Calculated properties

PbCdTe₂(112̄0) slab (space group R3̄m, #166), 4.5 Å thick layer by GGA-PBEsol → VBM depth below vacuum 4.93 eV
Ge₅Si(112̄0) slab (space group P3m1, #156), 4.0-Å-thick slab passivated with hydrogen by GGA-PBE → VBM depth below vacuum 4.97 eV
HgZnSSe(112̄0) slab (space group P3m1, #156), 4.0 Å thick layer by r²SCAN+D4 → VBM depth below vacuum 6.05 eV
ordered In₀.₂₅Ga₀.₇₅N(010) slab (space group Cm, #8), 6.5 Å thick layer by GGA-PBEsol → VBM depth below vacuum 5.69 eV
GaAl₂As₃(100) slab (space group Imm2, #44), 6.0 Å thick layer by HSE06 → VBM depth below vacuum 5.69 eV
ordered PtS₀.₂₅Se₁.₇₅, 2D sheet by GGA-PBEsol (remark: doubtful) → VBM depth below vacuum 5.74 eV
TlGaSe₂(100) slab (space group I4/mcm, #140), 3.9 Å thick layer by LDA → VBM depth below vacuum 5.69 eV
tiemannite (HgSe), (110) slab, 4.4 Å thick layer by PBE+D3(BJ) → VBM depth below vacuum 5.41 eV; vs lab value: HgSe (F-43m): ionisation energy 5.8 eV (photoelectric threshold)
ordered Ge₀.₅Si₀.₅O₂(010) slab (space group Cmmm, #65), 15.3 Å thick layer by HSE06@PBE → VBM depth below vacuum 9.02 eV
GeSb₂Se₂Te₂ (space group R3m, #160), 2D sheet, 1-layer by HSEsol (remark: doubtful) → VBM depth below vacuum 6.04 eV
ordered In₀.₅Al₀.₅Sb(112̄0) slab (space group R3m, #160), 11.4 Å thick layer by GGA-PBE → VBM depth below vacuum 4.69 eV
GeSc₂Se₂Te₂(100) slab (space group Imm2, #44), 5.6 Å thick layer by GGA-PBEsol → VBM depth below vacuum 4.73 eV
LiCuS(112̄0) slab (space group P6₃/mmc, #194), 3.9 Å thick layer by B3LYP → VBM depth below vacuum 5.17 eV
In₂Te₅ (space group Cmc2₁, #36), 2D sheet, 1-layer by PBEsol+D3 → VBM depth below vacuum 5.00 eV
ordered GaTe₀.₅Se₀.₅ (space group R3m, #160), 2D sheet, 3-layer stack by PBEsol+D3(BJ)+SOC (remark: doubtful) → VBM depth below vacuum 5.19 eV
Si₃H (space group P3̄m1, #164), 2D sheet, 1-layer by r²SCAN → VBM depth below vacuum 4.78 eV
ordered Na₀.₇₅Li₀.₂₅S(112̄0) slab (space group P6̄m2, #187), 6.5 Å thick layer by GGA-PBEsol → VBM depth below vacuum 4.17 eV
PbSnO₂ (space group Pmm2, #25), 2D sheet, 2-layer stack by r²SCAN+rVV10 (remark: doubtful) → VBM depth below vacuum 4.67 eV
Bi₃SbTe₆ (space group Pm, #6), 2D sheet, 2-layer stack by PBE+D3(BJ) (remark: doubtful) → VBM depth below vacuum 4.87 eV
ordered Cd₀.₅Zn₀.₅S(112̄0) slab (space group R3m, #160), 6.0 Å thick layer by GGA-PBE → VBM depth below vacuum 5.97 eV
ScGaAlN₃(112̄0) slab (space group P3m1, #156), 4.8 Å thick layer by r²SCAN → VBM depth below vacuum 4.59 eV
orthorhombic GeSe, 2D sheet, 3-layer stack by GGA-PBEsol → VBM depth below vacuum 4.58 eV; vs lab value: GeSe (orthorhombic (GeS-type, Pnma)): ionisation energy 5.47 eV (photoemission)
4H-SnS₂, 2D sheet, 2-layer stack by PBE+D3(BJ) → VBM depth below vacuum 6.70 eV; vs lab value: SnS2 (P-3m1): ionisation energy 6.44 eV (single crystal, 300 K, slight surface contamination, possible band bending, XPS)
In₃P₂As(100) slab (space group I4̄m2, #119), 6.3 Å thick layer by PBE+D4 → VBM depth below vacuum 5.12 eV